Calculated properties

With r2SCAN+U+rVV10, we obtain for Fe2Bi2O5 [#147] a net spin moment of 0.00 μB per atom.

Calculations on the (001) surface of Ca15CrMn2Bi6N6 [P4/mmm] with r2SCAN+rVV10 yield a surface formation energy of 1.04 J/m^2.

With r2SCAN+U, we obtain for FeCs3I2Br3F [#7] a V/N of 39.9 Å^3/atom.

With r2SCAN+rVV10, we obtain for InTaS4 [P2/c] a V/N of 21.3 Å^3/atom.

Experiment gives Cr3S4 (C2/m) a formation enthalpy of -599.2 kJ/mol (brezinaite, 298.15 K). With r2SCAN, we obtain for brezinaite (Cr3S4) [#12] a ΔE_f of -1.03 eV atom⁻¹.

Calculations on MoRuPdO6 [#48] with r2SCAN (remark: the magnetic order is undecided) yield a maximum on-site magnetic moment of 0.90 μB, a μ_0M of 0.00 T, an absolute DOS spin polarization at E_F of 0.00 % and an energy gain of the FM state over the most stable alternative spin configuration of -1 meV per magnetic atom.

Calculations on FeLi3N2 [#122] with HSE06 yield a ΔE_f of -0.49 eV atom⁻¹.

With r2SCAN+U+rVV10, we obtain for VBi2O4 [#12] a V/N of 16.7 Å^3/atom.

With r2SCAN, we obtain for SnAg6Co [#157] a maximum on-site magnetic moment of 1.69 μB and an absolute DOS spin polarization at E_F of 2 %.

Calculations on Y4B3 [#164] with r2SCAN yield a ΔE_f of -0.34 eV atom⁻¹.

Calculations on PbBi2MgO8 [Imm2] with r2SCAN yield a ΔE_f of -1.26 eV atom⁻¹.

Calculations on Mn6VNb [#123] (double counting: fixed, bands: r2scan, kelvin: 600) with r2SCAN+DMFT at 600 K with a fixed double counting yield a magnetic-ion share of the DMFT DOS at the gap edge where that share is smaller (0 if gapless or if a wide band sets the gap) of 0.00 %.

Calculations on ScLaC2 [#11] with r2SCAN+rVV10 (remark: the magnetic order is undecided) yield a maximum on-site magnetic moment of 0.08 μB, a μ_0M of 0.06 T and an absolute DOS spin polarization at E_F of 30 %.

Calculations on CSb7 [#160] with r2SCAN+rVV10 yield a mass density of 6.24 g/cm³, a signed distance to the hull of all other phases (positive above) of 454 meV atom⁻¹, a cohesive energy of 2.96 eV atom⁻¹ and a DOS at the Fermi level of 0.28 per eV per atom.

Calculations on VSI (100) [#62] with r2SCAN+rVV10 yield a VBM depth below vacuum of 5.44 eV.

With PBEsol, we obtain for the (121) surface of Ni9Ge [P4/m] a surface formation energy of 2.10 J/m^2.

With r2SCAN, we obtain for Mn3ErB2 [#191] (remark: 4f moments left out) a maximum on-site magnetic moment of 2.32 μB, a μ_0M of 1.08 T, an absolute DOS spin polarization at E_F of 47 % and an energy gain of the FM state over the most stable alternative spin configuration of 43 meV per magnetic atom.

With r2SCAN, we obtain for MoCrO3 (10-14) [#161] (remark: may be polar) a surface formation energy of 1.68 J/m^2.

With HSE06, we obtain for Tc2LaKO6 [#31] a ΔE_f of -2.15 eV atom⁻¹.

When PdSb2 (pyrite, Pa-3) is measured, the density is 8.625 g/cm³ (298 K). With r2SCAN+rVV10, we obtain for PdSb2 [#58] a mass density of 8.20 g/cm³, a cohesive energy of 3.69 eV atom⁻¹ and a DOS at the Fermi level of 0.409 per eV per atom.

With r2SCAN+rVV10, we obtain for InRhSb2 [#71] a calculated band gap of 0.00 eV.

As measured, FeKO2 (Pbca) has a volume of 15.55 Å³/atom (diffraction). With r2SCAN+U, we obtain for FeKO2 [#15] a V/N of 17.7 Å^3/atom.

With PBEsol+DMFT at 600 K, we obtain for MnCa3N3 [#63] (double counting: following, bands: pbesol, kelvin: 600) a magnetic-ion share of the DMFT DOS at the gap edge where that share is smaller (0 if gapless or if a wide band sets the gap) of 42 %.

Calculations on Mn3FeAl11 [P1] with r2SCAN yield a maximum on-site magnetic moment of 2.39 μB, a μ_0M of 0.18 T and an absolute DOS spin polarization at E_F of 8 %.